Ge$_2$SeTe (space group P4/mmm, tetragonal), at 0.5 GPa; DFT-LDA (remark: without LO-TO splitting); ω$_{max}$(Γ): 105 1/cm
CdZn$_3$O$_4$, 2D form; RPBE (remark: doubtful); IP: 5.0 eV
LiBiCl$_6$ (space group R$\bar{3}$, rhombohedral), +1% uniaxial strain along [0001]; RPBE; calculated E$_{gap}$: 0.7 eV
SrCa$_3$Hg$_2$Sn$_2$ (space group P$\bar{4}$m2, tetragonal), +3% uniaxial strain along [001]; DFT (PBE); atomic volume: 30 Å^3/atom
TiNiCu$_2$Al$_8$ (space group P422, tetragonal), +2.4% biaxial strain in the (110) plane; EAM (force field); atomic volume: 17 Å^3/atom
LiAgSnSb$_2$ (space group P$\bar{4}$m2, tetragonal); PET-OMat-S (machine-learned potential); elastic modulus C$_{44}$: 17.18 GPa
AgGaOTe (space group R3m); DFT-LDA; ΔE$_f$: -0.4 eV atom⁻¹
ZrMoS$_4$ (space group P$\bar{6}$m2, hexagonal), +2% biaxial strain in the (0001) plane; rev-vdW-DF2 (remark: doubtful); average DOS within approximately ±0.2 eV of the Fermi level: 0.188 states/eV per atom
SnGeSi$_2$O$_8$ (space group Cmm2, orthorhombic); rSCAN (remark: doubtful: it includes the strain energy of another functional's geometry); ΔE$_f$: -2.3 eV atom⁻¹
Sc$_2$YN$_3$ (space group C2/m, monoclinic); DFT (PBEsol); mean bond length between the Y site and its 6 nearest neighbours: 2.356 Å
V$_3$MoO$_6$ (space group R3, rhombohedral), -1.2% uniaxial strain along [0001]; DFT (PBE) (remark: doubtful); magnetic moment: 0.3 μB/atom
LaAgOS (space group I$\bar{4}$m2, tetragonal); SevenNet-l3i5 (machine-learned potential); ΔE$_f$: -1.5 eV atom⁻¹
calcite-type VBO$_3$ (space group R$\bar{3}$c, rhombohedral), spins ferromagnetic; DFT (PBE); unit cell dimension a: 4.631 Å; length of lattice vector c: 14.64 Å; density: 4.020 g/cc; ⟨d$_{NN}$⟩: 1.514 Å [experiment: VBO3 (R-3c): a = 4.573, c = 14.32 Å (diffraction)]
TaReS$_2$Te$_2$ (space group Imm2, orthorhombic), -1.5% biaxial strain in the (010) plane; SevenNet-0 (machine-learned potential) (remark: doubtful: it relaxed to a cell whose proportions differ from the given one's by over 8%); atomic volume: 23 Å^3/atom
FeCo$_2$Pd (space group C2/m, monoclinic); EAM (force field); minimum optical phonon frequency ω$_{min}$ at the Γ point (imaginary modes negative): 26.09 1/cm
HfZr3Se8 (space group Amm2); DFT (PBE); directionally averaged hole effective mass (harmonic mean): 0.272 mₑ